Simulation summary

formula, symmetry, method, remark, result, measured
CrSn₃P₄, P2/c, r2SCAN+rVV10, -, mass per unit volume 5.06 g cm⁻³; energy relative to the most stable decomposition products 180 meV/atom; energy of cohesion 3.57 eV atom⁻¹; D(E_F) 0.28 per eV per atom, -
Sr₃BiO₅, P1, DFT (r2SCAN), -, calculated min. direct gap 2.35 eV, -
Nb₅N₆, P6₃/mcm, DFT (r2SCAN), -, average volume per atom 11.1 Å3/atom, volume = 11.02 Å³/atom (diffraction)
Mg3O2S, C2/m, r2SCAN+rVV10, -, calculated min. direct gap 3.84 eV, -
FeCo₄Ga₃, P4/mmm, DFT (r2SCAN), -, magnetic moment per atom 0.00 μB/atom, -
TcAg₂Zn, P3̄1m, DFT (r2SCAN), -, average volume per atom 15.6 Å3/atom, -
Ca₄TiSi₄O₁₄·5H₂O, P1, r2SCAN+rVV10, -, mass per unit volume 2.84 g cm⁻³; energy of cohesion 5.30 eV atom⁻¹, -
MgPdV₂O₆, P1, r2SCAN+U, -, calculated band gap 0.00 eV, -
Mn₄GeSe₂, C2/m, DFT (r2SCAN), -, mass per unit volume 4.59 g cm⁻³; energy relative to the most stable decomposition products 158 meV/atom; energy of cohesion 3.58 eV atom⁻¹, -
K₄MnGa₃O₈(OH)₄, P4̄, DFT (r2SCAN), -, average volume per atom 14.0 Å3/atom, -
(011)-oriented Fe₂GaAl surface, Pmmm, DFT (r2SCAN), -, surface energy 1.53 J/m², -
YbPaO₃, Pnma, DFT (r2SCAN), the magnetic order is undecided, maximum local moment m_max 0.76 Bohr magnetons; J_s 0.15 T; magnetic energy difference ΔE = E_other − E_FM (lowest-energy other order) 0.0 meV per magnetic atom, -
MgBeO₂, I4̄2d, DFT (r2SCAN), -, average volume per atom 9.0 Å3/atom, -
BaAgZnO₃, Cm, DFT (r2SCAN), -, ΔE_f -1.54 eV atom⁻¹, -
chromium selenide bromide (CrSeBr), P3̄m1, r2SCAN+rVV10, -, G 19 GPa; Young's modulus E 48 GPa, -
La₃SbO₃, C2/m, r2SCANh, -, magnetic moment per atom 0.00 μB/atom, -
CrSn₂O₆, P4₂/mnm, r2SCAN+U+rVV10, the magnetic order is undecided, maximum local moment m_max 1.76 Bohr magnetons; J_s 0.23 T; magnetic energy difference ΔE = E_other − E_FM (lowest-energy other order) 1 meV per magnetic atom, -
Ti₂CrSn₄, C2/m, DFT (r2SCAN), -, average volume per atom 22.6 Å3/atom, -
Ga(CO₃)F, P2₁/m, r2SCAN+rVV10, -, magnetic moment per atom 0.00 μB/atom, -
MnHfF₈, P4₂/mmc, DFT (r2SCAN), the crystal is unstable, reaction energy for F₂ evolution 2.21 eV per molecule, -
MnFe₃B₄, Pm, DFT (r2SCAN), -, average volume per atom 8.2 Å3/atom, -
Sc₃MgSi, P2₁/c, DFT (r2SCAN), the magnetic order is undecided, magnetic moment per atom 0.14 μB/atom, -
Na2WO4, Fd-3m, r2SCANh, -, ΔE_f -2.32 eV atom⁻¹, "formation enthalpy = -1547 kJ/mol (cubic, 298 K)"
Y₅C₃P, Cm, DFT (r2SCAN), -, ΔE_f -0.64 eV atom⁻¹, -